Simulation summary

Ti2Sn3 (space group Cmce), (101) surface by r²SCAN → surface formation energy 1.1 J/m²
AlIn₃F₆ (space group Immm) by r²SCAN → formation energy per atom -2.6 eV atom⁻¹
wolframite-type WNiO₄ by HSE → theoretical minimum direct band gap 4.20 eV, calculated density 7.94 g/cc, energy above the lowest-energy combination of other phases -46 meV per atom [measured: WNiO4 (P2/c): smallest direct gap 3.0 eV (nanostructure, UV-Vis-NIR absorbance)]
karrooite (MgTi2O5) (space group Cmcm) by the RPA on formation and cohesion (on r²SCAN's orbitals) → RPA cohesive energy 6.05 eV atom⁻¹
Mn₃SiC (space group R3̄m) by PBEsol+DMFT at 600 K with a fixed double counting, paramagnetic → paramagnetic DMFT band gap 0.0 eV, largest single-axis instantaneous local moment from dynamical mean-field theory 2.64 Bohr magnetons, max. long-lived local moment m_z (DMFT, PM phase) 1.89 Bohr magnetons
ZrUC₂ (space group R3̄m) by r²SCAN → maximum magnetic moment on an individual atom 0.84 Bohr magnetons, net magnetization 0.00 T, abs(P(E_F)) 0.00 %, energy of the lowest non-ferromagnetic order relative to the ferromagnetic state -21 meV per magnetic atom
AgAsO2 (space group C2) by HSE → theoretical minimum direct band gap 3.85 eV
Sn₄Pd₁₅Y (space group P4/mmm) by r²SCAN → net magnetization 0.0 μB/atom